Computed values

Measurements on undoped AlAs (F-43m) find a band gap of 2.16 eV (298 K). Sb substituting for As in AlAs (P42/mnm) (1 in 16) was studied in N12-SX, where its calculated widest gap near the Fermi level equals 2.168 eV and its calculated gap between filled and empty levels equals 2.168 eV.
Experiment gives MoO3 (Pnma) a band gap of 2.9 eV (crystalline). molybdic anhydride-II was studied in optB86b-vdW, where its calculated widest gap near the Fermi level equals 2.020 eV and its calculated gap between filled and empty levels equals 2.020 eV.
Within PBEsol+SOC, BaAl2Se2Te2 (Cccm, #66) is found to have a calculated widest gap near the Fermi level of 1.983 eV and a calculated gap between filled and empty levels of 1.983 eV.
Experiment gives ZrS2 (P-3m1) a band gap of 1.78 eV (single crystal, optical absorption). ZrS2 (P63mc) was studied in rVV10, where its calculated widest gap near the Fermi level equals 0.917 eV and its calculated gap between filled and empty levels equals 0.917 eV.
Cd substituting for Sc (site 2 of 2) in Sc2BiSbTe6 (P1) (1 in 6) was studied in vdW-DF-cx, where its calculated widest gap near the Fermi level equals 0.665 eV and its calculated gap between filled and empty levels equals 0.000 eV.
Ga4Al3N3P4 (Cm, #8) was studied in PBE0-1/3, where its calculated widest gap near the Fermi level equals 1.127 eV and its calculated gap between filled and empty levels equals 1.127 eV.
When undoped SiO2 (phase not stated) is measured, the band gap is 8.6 eV (bulk). Within HSEsol, substitutional tin on the silicon site (site 1 of 2) in silicon(IV) oxide (P212121, #19) (dopant: Sn, 12.5%) is found to have a calculated widest gap near the Fermi level of 6.176 eV and a calculated gap between filled and empty levels of 6.176 eV.
A neutral S vacancy (next to 1 Cd, 2 Hg and 1 Zn) in CdHgZn2S4 (Pm) (32-atom cell) was studied in DFT-PBEsol, where its calculated widest gap near the Fermi level equals 1.582 eV and its calculated gap between filled and empty levels equals 1.582 eV.
Within DFT-r2SCAN, substitutional silicon on the arsenic site (site 1 of 2) in ordered AlAs0.6Sb0.4 (Cm, #8) (1 out of 15) is found to have a calculated widest gap near the Fermi level of 1.007 eV and a calculated gap between filled and empty levels of 0.000 eV.
Within DFT-HSE06, V substituting for Cd (site 1 of 3) in Mg3Cd3Se2Te4 (P3m1) (1 in 9) is found to have a calculated widest gap near the Fermi level of 1.749 eV, a calculated gap between filled and empty levels of 1.749 eV, a net spin moment of the cell of 3 μB and a largest spin moment on one atom of 2.597 μB.
Within N12, substitutional tellurium on the tantalum site in M-type lutetium orthotantalate (C2/c, #15) (1 out of 4) (remark: doubtful) is found to have a calculated widest gap near the Fermi level of 1.948 eV.
Substitutional cadmium on the gallium site (site 3 of 4) in ordered GaP0.125As0.875 (P2, #3) (1 out of 16) was studied in DFT-HSE06, where its calculated widest gap near the Fermi level equals 1.325 eV and its calculated gap between filled and empty levels equals 0.000 eV.
Within DFT-HSE06, SbVO4 (I41md, #109) (remark: doubtful) is found to have a calculated widest gap near the Fermi level of 1.700 eV.
Experiment gives Cu2CdGeS4 (Pmn21) a band gap of 2.05 eV (orthorhombic). Within TM, wurtzite-stannite copper cadmium germanium sulfide (Pmn21, #31) is found to have a calculated widest gap near the Fermi level of 0.610 eV and a calculated gap between filled and empty levels of 0.610 eV.
ZrSHCl (R3m, #160) was studied in DD-RSH-CAM, where its calculated widest gap near the Fermi level equals 3.289 eV and its calculated gap between filled and empty levels equals 3.289 eV.
Within HSEsol, magnesium pyrovanadate (C2/c, #15) is found to have a calculated widest gap near the Fermi level of 4.697 eV and a calculated gap between filled and empty levels of 4.697 eV.
Within DFT-r2SCAN, a neutral native lithium interstitial in lithium indium pyrophosphate (P21, #4) (cell size N_atoms = 44) is found to have a calculated widest gap near the Fermi level of 3.461 eV and a calculated gap between filled and empty levels of 0.671 eV.
Within PBE0, a neutral native oxygen interstitial in MgZn6O7 (Imm2, #44) (cell size N_atoms = 28) is found to have a calculated widest gap near the Fermi level of 3.576 eV and a calculated gap between filled and empty levels of 3.576 eV.
Experiment gives undoped MgGeO3 (Pbca) an optical gap of 5.68 eV (polycrystal, 295 K, diffuse reflectance). Substitutional sodium on the magnesium site in ilmenite-type magnesium metagermanate (1 out of 8) was studied in B3LYP, where its calculated widest gap near the Fermi level equals 4.960 eV, its calculated gap between filled and empty levels equals 0.000 eV, its net spin moment of the cell equals 1 μB and its largest spin moment on one atom equals 0.166 μB.
Within DFT-HSE06, In7Te10 (R32, #155) is found to have a calculated widest gap near the Fermi level of 1.729 eV and a calculated gap between filled and empty levels of 1.729 eV.
Substitutional bromine on the selenium site (6-fold site) in CsCuZrSe3 (Cmcm, #63) (1 out of 18) was studied in DFT-HSE06, where its calculated widest gap near the Fermi level equals 0.504 eV, its calculated gap between filled and empty levels equals 0.503 eV, its net spin moment of the cell equals 1 μB and its largest spin moment on one atom equals 0.375 μB.
Within PBEsol+D3(BJ), substitutional zinc on the gallium site in sodium hexafluorogallate (R-3, #148) (1 out of 4) is found to have a calculated widest gap near the Fermi level of 5.617 eV and a calculated gap between filled and empty levels of 0.000 eV.
Experimentally, undoped MgO (Fm-3m) has a band gap of 7.8 eV. Substitutional niobium on the magnesium site in magnesium monoxide (Fm-3m, #225) (dopant: Nb, 12.5%) was studied in HSEsol, where its calculated widest gap near the Fermi level equals 4.019 eV, its calculated gap between filled and empty levels equals 1.221 eV, its net spin moment of the cell equals 3 μB and its largest spin moment on one atom equals 1.675 μB.
BiSbSTe2 (P1) was studied in DFT (LDA), where its calculated widest gap near the Fermi level equals 0.529 eV and its calculated gap between filled and empty levels equals 0.529 eV.